Calculated properties

When Li₂O₄PTl in I4̄2m is calculated with r²SCAN, the static dielectric constant is 13.0. We ran r²SCAN on Sr2OPo in P4/nmm (+3% shear strain between [001] and [110]) and found that its static dielectric constant is 13.0. We ran r2SCAN+D3(BJ) on AlMg₂NaS₄ in I4̄2m and found that its static dielectric constant is 6.3. Measurements on YVO4 (I41/amd) find a static permittivity of 9.9 (polycrystal, microwave dielectric measurement). When scheelite-type yttrium orthovanadate is calculated with r2SCAN+D3(BJ), the static dielectric constant is 15.3. When Li₂O₄Rb₂Th in C2/m is calculated with r2SCAN+D3(BJ)-ATM, the static dielectric constant is 12.0. We ran PBEsol on BaLa₂O₆Sn in R3 and found that its static dielectric constant is 18.9. We ran PBEsol on Br₃Cd₂Cl₃ in C2 (at 1 gigapascals) and found that its static dielectric constant is 7.6. When KLuSe2 in P-3m1 (+2% biaxial strain in the (10-10) plane) is calculated with PBEsol, the static dielectric constant is 13.5. When Al₄S₄SeTe in Imm2 is calculated with LDA, the static dielectric constant is 8.1. Experiment gives ZnSe (zincblende, F-43m) at ambient pressure a static permittivity of 9.2. We ran PBEsol on zinc-blende ZnSe (at 0.5 gigapascals) (remark: doubtful) and found that its static dielectric constant is 10.2. When BrHOSr in P6₃mc (at the lattice parameters of SrHOCl) is calculated with r²SCAN, the static dielectric constant is 5.9. When delta-NOTa is calculated with PBEsol, the static dielectric constant is 34.0. We ran PBEsol on Sr2SiO4 in I4/mmm (on the lattice of Ca2SiO4) and found that its static dielectric constant is 11.2. We ran r²SCAN on BaSrSc2Se6 in Cm and found that its static dielectric constant is 15.1. When ClISr in P4/nmm is calculated with r2SCAN+D3(BJ), the static dielectric constant is 10.0. We ran PBEsol on GaLaSSe in Pm and found that its static dielectric constant is 21.8. We ran r²SCAN on AlCsH₆NaRb in F4̄3m (+0.5% isotropic strain within the (001) plane) and found that its static dielectric constant is 8.4. We ran PBEsol on Cl₆In₂Pb in R3 (at the lattice parameters of In₂PbBr₆) and found that its static dielectric constant is 12.4. When Hf₂O₈PbZr in I4̄ is calculated with r²SCAN, the static dielectric constant is 95.5. When AsMg₂P₃Sn₂ in C2 is calculated with PBEsol (remark: doubtful), the static dielectric constant is 12.6. We ran PBEsol on Al₄As₃GaP₂ in I4̄m2 and found that its static dielectric constant is 11.6. Measurements on unstrained MgTiO3 (R-3) find a static permittivity of 17 (ceramic, at 1 MHz). We ran PBEsol on geikielite (magnesium titanate) in R3̄ (+2% isotropic strain within the (112̄0) plane) and found that its static dielectric constant is 20.3. We ran PBEsol on chalcopyrite BCuSe₂ in I4̄2d (under uniaxial strain of +3% in the [110] direction) (remark: doubtful) and found that its static dielectric constant is 10.9. When SiTeS in I212121 is calculated with PBEsol (remark: doubtful), the static dielectric constant is 10.1.